First-principles data

Formula	Space group	Case	Theory	Average volume per atom [A^3/atom]	experimental value
CuAl₂S₃I	Cm	-	LDA	21.0	-
C₂H₅AsO₂	P1	at 4 GPa	r2SCAN+D3(BJ)	9.0	-
ordered Mg₀.₂₅Hg₀.₅Zn₀.₂₅Te	R3m	R3m ordering, 20% unlike pairs	PET-MAD-S 1.6+D3(BJ) (machine-learned potential)	32.7	-
hcp In	P63/mmc	-	PBEsol	25.7	In (I4/mmm): volume 25.49 Å³/atom (diffraction)
intermetallic Ca₂HfNb₃Ir₄	C222	-	PET-OMat-S (machine-learned potential)	21.3	-
Ti4Al2CN	P-31m	at 5 GPa	PET-OMAD-S (machine-learned potential)	12.8	-
Fe5CoPt6	Immm	-	r2SCAN	13.8	-
intermetallic Ni₇PtAl₄	Pm	-	HSE06	11.7	-
CdSnO2	Pmn21	+1.5% uniaxial strain along [010]	r2SCAN+rVV10	15.6	-
ordered Mg₀.₈Zn₀.₂Te	R-3m	-	PET-MAD-S 1.6 (machine-learned potential)	25.9	-
YLuN2	P-3m1	+1.2% biaxial strain in the (0001) plane	WC	14.0	-
Re₃ZrS₄Te₄	R3m	-	PBEsol	22.4	-
α-cristobalite SiO₂	P4₁2₁2	-	MACE-MPA-0 (machine-learned potential)	15.5	volume 14.27 Å³/atom (diffraction)
C₂₈H₂₂O₂S₄	P2₁/c	at 0.5 GPa	r2SCAN+D3(BJ)	10.1	C28H22O2S4 (P21/c) at ambient pressure: volume 10.96 Å³/atom (173 K, diffraction)
niobium platinum oxide Nb₃PtO₈	Cm	-	SevenNet-0 (machine-learned potential)	14.1	-
intermetallic HfRhIn₅	P4/mmm	at 2 GPa	r2SCAN-L	21.4	-
ordered Cd₀.₄Hg₀.₄Zn₀.₂Se	I-4m2	+1% [001] uniaxial strain	N12	27.7	-
ordered HfSTe₀.₅Se₀.₅	Imm2	-	PBEsol	24.9	-
YTlSeTe	P-6m2	-	LDA	29.0	-
barium lutetium oxide Ba₂Lu₂O₅	P4/mmm	-	MACE-MPA-0 (machine-learned potential)	17.6	-
intermetallic VRuCoGa	F-43m	-	r2SCAN	12.7	-
NbTaIr6	P-6m2	-	PET-OMAD-S (machine-learned potential)	14.6	-
ordered HfPdSi₀.₅Ge₁.₅	Amm2	-	r2SCAN+rVV10	17.0	-
intermetallic VZnCd₂In₃	C2/m	-	r2SCAN+rVV10	20.7	-
silver gold indium antimonide AgAu₅In₄Sb₄	P-1	-	PBEsol	23.5	-
cinnabar-type HgO	-	-	r2SCAN+D3(BJ)	16.2	HgO (Imm2): volume 16.13 Å³/atom (diffraction)
ordered Cd₀.₅Zn₀.₅Se₀.₂₅Te₀.₇₅	Fmm2	-	r2SCAN	30.2	-
ordered Sn₀.₅Si₀.₅O₂	Cmmm	-	PBEsol	10.0	-
GeSi₄C	Imm2	-	r2SCAN	16.9	-
BaMgO2	P4/nmm	-	LDA	14.5	-
AgAu2CuIn2	P3m1	-	MACE-MPA-0 (machine-learned potential)	18.6	-
vanadium thallium fluoride VTl₂F₄	I4/mmm	biaxially strained by -1% in the (110) plane	PET-OMat-S (machine-learned potential)	18.0	-